DFT results

Ba2CsI5 (#63), no spin
functional: PBE
enthalpy of formation: -1.74 eV atom⁻¹

Cs2LiMoCl6 (R-3)
functional: r²SCAN+U+rVV10
computed lowest direct bandgap: 3.08 eV

cubic perovskite CdCsBr3 (#221)
functional: r²SCAN+rVV10
enthalpy of formation: -1.48 eV atom⁻¹
observed: CdCsBr3 (P63/mmc): formation enthalpy -743 kJ/mol (powder, 298.1 K, solution calorimetry)

Bi4V3CsTe (#191)
functional: r²SCAN
volume: 30.6 A^3/atom

ZnBaOSe (#186)
functional: r²SCAN
B_0: 56 GPa

Lu2Ru2O7 (Fd-3m)
functional: r²SCAN
ρ: 8.69 g/cm3
signed distance to the hull of all other phases (positive above): -16 meV atom⁻¹
cohesive energy per atom: 6.16 eV atom⁻¹

H3POF6 (#146)
functional: PBE
net magnetization: 0.00 μB/atom

InPb2CsSe4 (#63)
functional: r²SCAN+rVV10
ρ: 6.26 g/cm3
cohesive energy per atom: 3.38 eV atom⁻¹

InK3Br4 (#139)
functional: an optimally tuned hybrid (PBE-based, with a spin-orbit correction)
min. direct gap minus E_g (optimally tuned hybrid DFT): 0.02 eV

PbBaBr4 (#150)
functional: r²SCAN+rVV10
volume: 31.2 A^3/atom

TaHfLaO6 (#149)
functional: PBE
volume: 14.6 A^3/atom

Sm2Mg3Zn (R-3m)
functional: r²SCAN
ρ: 4.97 g/cm3
signed distance to the hull of all other phases (positive above): 44 meV atom⁻¹
total DOS at the Fermi energy: 0.82 per eV per atom

RbK3Br4 (Pm-3m)
functional: r²SCAN+rVV10
volume: 36.4 A^3/atom

NiO2 (#186)
functional: r²SCAN+rVV10
enthalpy of formation: -0.93 eV atom⁻¹

Cs2PbHgF6 (Fm-3m)
functional: r²SCANh
computed lowest direct bandgap: 4.15 eV
ρ: 6.32 g/cm3

CuAgCsF6 (#15)
functional: a study of an altermagnet's splitting in HSE06 (with r²SCAN's k-mesh correction)
remark: from a coarse k-mesh
mean altermagnetic spin-splitting energy calculated with the HSE06 hybrid functional: 0.043 eV

RhLaTe (#216)
functional: r²SCAN
volume: 25.5 A^3/atom

Sr2Ir2Zn (Immm)
functional: r²SCAN
enthalpy of formation: -0.36 eV atom⁻¹

MnNa2F5 (#2)
functional: r²SCAN+U+rVV10
remark: the magnetic order is undecided
net magnetization: 0.50 μB/atom

PbCsBr3 (#194)
functional: r²SCAN+rVV10
volume: 38.8 A^3/atom
observed: PbCsBr3 (Pnma): volume 39.83 Å³/atom (diffraction)

IrLa2LiO6 (#14)
functional: r²SCAN
maximum local magnetic moment: 0.80 μB
saturation magnetic polarisation J_s: 0.00 T
FM stabilisation energy against the most favourable competing order: -2 meV per magnetic atom

Co2Hf2SbAs (#115)
functional: r²SCAN
volume: 17.2 A^3/atom

Tl2CdPdCl6 (I4/mmm)
functional: r²SCAN
computed lowest direct bandgap: 0.90 eV

LaUOF5 (P-6m2)
functional: r²SCAN
maximum local magnetic moment: 1.70 μB
saturation magnetic polarisation J_s: 0.00 T
FM stabilisation energy against the most favourable competing order: -54 meV per magnetic atom

CsPO3 (#57)
functional: r²SCAN
ρ: 3.37 g/cm3
signed distance to the hull of all other phases (positive above): 21 meV atom⁻¹
cohesive energy per atom: 4.95 eV atom⁻¹

SnZnCu2S4 (#6)
functional: r²SCAN
volume: 19.3 A^3/atom
observed: SnZnCu2S4 (I-4): volume 20.02 Å³/atom (293 K, diffraction)

ordered PdSe0.5S1.5 (#9)
functional: optB86b-vdW
ρ: 5.23 g/cm3

Yb3VO5 (P4/ncc)
functional: r²SCAN+U
net magnetization: 0.11 μB/atom

VCl2 (#51)
functional: HSE06
maximum local magnetic moment: 2.38 μB
saturation magnetic polarisation J_s: 0.00 T

Ti2CO (#12)
functional: r²SCAN
elastic shear modulus: 160.9 GPa
Young's modulus E: 394 GPa

CuI (Fm-3m)
functional: vdW-DF-cx
ρ: 7.07 g/cm3
signed distance to the hull of all other phases (positive above): 189 meV atom⁻¹
observed: CuI (phase not stated): density 5.67 g/cm³ (cubic crystals)

LaMgSnBr (P-3m1)
functional: r²SCAN+rVV10
net magnetization: 0.00 μB/atom